{"formula": "tetragonal ordered TaMo0.5W0.5Co4", "sg": "#115", "xc": "SevenNet-0 (machine-learned potential)", "bulk modulus [GPa]": 229}
{"formula": "tetragonal Yb4P2O", "sg": "#139", "xc": "PBEsol", "bulk modulus [GPa]": 77}
{"formula": "monoclinic SnSe", "sg": "#11", "case": "-3% [100] uniaxial strain, lateral dimensions fixed", "xc": "rev-vdW-DF2", "computed smallest direct gap [eV]": 0.427, "measured": "unstrained SnSe (orthorhombic, Pnma): smallest direct gap 1.2 eV (300 K)"}
{"formula": "trigonal FePb2C6As6", "sg": "#162", "xc": "r2SCAN+rVV10", "density [g/cm³]": 5.313, "mean distance to the nearest neighbour [Å]": 1.962, "lattice constant a [Å]": 8.506, "lattice constant c [Å]": 4.947, "mean distance from the As site to its first shell of neighbours [Å]": 1.835}
{"formula": "L21 MnCo2Sn", "case": "+2% [110] uniaxial strain", "xc": "HSE06", "computed band gap [eV]": 0.0}
{"formula": "cubic NiSc", "sg": "#221", "xc": "OFR2", "volume [Å³/atom]": 15, "measured": "volume 15.94 Å³/atom (diffraction)"}
{"formula": "trigonal ordered In0.875Ga0.125Se0.625S0.375", "sg": "#156", "case": "external pressure of 1.5 GPa", "xc": "rVV10", "remark": "doubtful: the gap is so narrow that the bands may be crossed or inverted", "computed band gap [eV]": 0.1}
{"formula": "trigonal Co2Ga2Se5", "sg": "#164", "case": "external pressure of 3 GPa", "xc": "v2-sregTM", "remark": "doubtful", "density of states within about 0.2 eV of the Fermi level [states/eV per atom]": 0.229}
{"formula": "tetragonal Zr3Pt4As4", "sg": "#121", "case": "at the lattice parameters of Zr3Pt4Sb4", "xc": "HSE06", "computed smallest direct gap [eV]": 0.735}
{"formula": "monoclinic K2CdCl4", "sg": "#12", "xc": "r²SCAN", "remark": "doubtful", "hole mass (harmonic mean over directions) [m_e]": 1.407}
{"formula": "cubic Co7In", "sg": "#225", "case": "external pressure of 5 GPa", "xc": "LDA", "computed band gap [eV]": 0.0}
{"formula": "tetragonal ZrScTi2V2Ru2", "sg": "#115", "xc": "HSEsol", "density of states within about 0.4 eV of the Fermi level [states/eV per atom]": 0.315, "largest spin moment on one atom [μB]": 2.542}